a learned potential, harmonic, on a structure that the potential relaxed and DFT didn't gives AgHPd [P4/mmm] (element: H) a minimum optical mode frequency at Γ from a machine-learning force field (MLFF, imaginary modes negative) of 97 cm⁻¹, a maximum phonon frequency at Γ from a machine-learned interatomic potential (no NAC) of 728 cm⁻¹, a lowest phonon frequency at cell-doubling wavevectors from a machine-learning potential (negative if imaginary) of 49 cm⁻¹, a wavenumber of the largest imaginary mode from a machine-learned force field (written as negative, 0 if absent) of 0 cm⁻¹, an upper limit of the phonon spectrum predicted by an ML potential of 728 cm⁻¹ and an average phonon frequency from a machine-learning interatomic potential of 259 cm⁻¹.
r2SCAN+rVV10 predicts that ClGe$_{2}$SbTe$_{3}$ [R3m] has a mass density of 5.73 g cm⁻³, an E$_{compound}$ − E$_{competing}$ phases of 53 meV per atom and a cohesive energy of the solid of 3.05 eV per atom.
r²SCAN gives Ca$_{2}$N$_{2}$Sr [P-3m1] a net magnetic moment μ of 0.00 Bohr magnetons per atom.
r²SCAN predicts that D03 LaMg$_{3}$ has a V/N of 26.4 Å³ per atom. In experiments on it, the volume is 26.16 Å³/atom (diffraction).
a calculation of effective masses (r2SCAN on HSE06's structure, without spin-orbit coupling) gives double perovskite Cs2AgSbCl6 [Fm-3m] a hole effective mass in the lightest direction of 0.48 m₀, an effective hole mass m$_{h}$* along the direction of largest mass of 0.48 m₀, an energy separation to the next band at the valence band maximum of 1.28 eV, a minimum energy separation to the next conduction band for states near the CBM of 1.86 eV, a minimum splitting between the top two valence bands near the VBM of 1.18 eV and a splitting between the spin-up and spin-down conduction band minima of 0.00 eV.
r²SCAN gives HfN$_{2}$Th [R-3m] a smallest principal value of ħω_p of 4.17 eV, an integrated solar absorptance A$_{sol}$ of an optically flat surface of 32 %, a plasmonic figure of merit −ε′/ε″ at 633 nm of 1.77, a reflectance at 633 nm of 78 %, a light transmittance τ$_{v}$ of a layer of thickness 10 nm under daylight illumination of 58 % and a polarization-dependent reflectance difference (633 nm) of 5 points.
r2SCAN+rVV10, from the optical spectrum gives BrHLu [P4/nmm] a plasma frequency of the conduction electrons of 2.96 eV.
r²SCAN gives PbS$_{2}$Ta [P6$_{3}$/mmc] a formation energy from the elements of -1.01 eV per atom.
rev-vdW-DF2 gives AlI$_{4}$ [P2$_{1}$] a V/N of 43.1 Å³ per atom.
r²SCAN gives La$_{2}$O$_{15}$Si$_{6}$ [P6$_{3}$/m] (remark: without LO-TO splitting) a top zone-centre optical mode of 1184 cm⁻¹.
r²SCAN gives Nd$_{2}$V$_{2}$O$_{4}$(SeO$_{3}$)$_{4}$·H$_{2}$O [C2/c] a V/N of 13.3 Å³ per atom. In the lab, Nd2V2O4(SeO3)4·H2O (C2/c) shows a volume of 13.22 Å³/atom (293 K, diffraction).
r²SCAN predicts that Cs$_{2}$O$_{3}$Pb$_{2}$ [R3m] has a mass density of 5.83 g cm⁻³, an E$_{compound}$ − E$_{competing}$ phases of 39 meV per atom and a cohesive energy of the solid of 3.57 eV per atom.
r²SCAN predicts that MgZnMo3N5 [P3m1] has a formation energy from the elements of -0.67 eV per atom.
r²SCAN gives O$_{8}$Se$_{2}$SrTl$_{2}$ [R-3m] a V/N of 16.4 Å³ per atom.
GGA-PBEsol gives La2Ir2I [P-6m2] a ρ$_{el}$-ph (T = 300 K, lowest-resistivity direction) of 95.82 uOhm cm, a maximum-to-minimum directional resistivity ratio of 4.95, an electron-phonon resistivity at 77 K in the Ziman approximation of 26.42 uOhm cm, a phonon-limited TCR at 300 K of 0.35 % per K, a Drude scattering time τ at 300 K of 8.6 fs and a PBEsol plasma energy of 2.08 eV.
r²SCAN predicts that the AlH$_{6}$LiMg(11-21) surface [P321] (remark: may be polar) has a surface formation energy of 0.73 J/m^2.